- K3SbO4(10-1) surface in P2/c, monoclinic: r²SCAN+rVV10 ionization potential 4.18 eV
- TaAlBaO5(001) surface in Cmce, orthorhombic: r²SCAN ionization potential 5.47 eV
- ZnAlSbSe in R3m, (11-20) surface: r²SCAN+rVV10 ionization potential 5.21 eV
- ZnMg2Te3(110) surface in Cmc21, orthorhombic: r²SCAN ionization potential 6.00 eV
- Al2BeSiO6(110) surface in Cmcm, orthorhombic: r²SCAN ionization potential 7.33 eV
- AuSr2O3(11-2) surface in C2/m, monoclinic: r²SCAN+rVV10 ionization potential 4.44 eV
- Zn3SeS2(100) surface in Imm2, orthorhombic: r²SCAN ionization potential 6.19 eV
- AlCaLiN2(010) surface in Pmc21, orthorhombic: r²SCAN ionization potential 2.70 eV
- ZrCa26C27Se9(11-20) surface in P-6m2, hexagonal: r²SCAN ionization potential 2.89 eV
- InBa2LiTe3(001) surface in Cmce, orthorhombic: r²SCAN ionization potential 3.65 eV
- InAlAs2 in R3m, (11-20) surface: r²SCAN+rVV10 ionization potential 5.32 eV
- Fe2O3(100) surface in C2/m, monoclinic: r²SCAN ionization potential 5.80 eV [experiment: Fe2O3 (hematite (alpha, corundum type), R-3c): ionisation energy 6.6 eV (film, photoelectron spectroscopy)]
- CuLuS2(101) surface in Pnma, orthorhombic: r²SCAN ionization potential 5.03 eV
- fcc Hg(111) surface in Fm-3m, cubic: r²SCAN ionization potential 4.82 eV
- ThCu2Cs2S4(110) surface in Pnnm, orthorhombic: r²SCAN ionization potential 3.69 eV
- CdSe3I2(100) surface in P-1, triclinic: r²SCAN ionization potential 6.16 eV
- Al2Ca3As2Se2(01-18) surface in R-3m, rhombohedral: r²SCAN+rVV10 ionization potential 3.92 eV
- GdAg11GaAs3Se16 in Cm, (010) surface: r²SCAN+rVV10 ionization potential 5.45 eV
- Fe9O10(001) surface in P-1, triclinic: r²SCAN+U ionization potential 4.58 eV
- BaPbTe2 in R-3m, (10-14) surface: r²SCAN+rVV10 ionization potential 4.66 eV
- GaCuLi2Cs2Se4(010) surface in C222, orthorhombic: r²SCAN ionization potential 1.91 eV
- AlGaCa2O5(010) surface in Ima2, orthorhombic: r²SCAN ionization potential 6.21 eV
- Ga2Sr2Se5(100) surface in Pbca, orthorhombic: r²SCAN+rVV10 ionization potential 4.86 eV
- Al2GaScCa4O10(010) surface in P21/c, monoclinic: PBEsol ionization potential 5.91 eV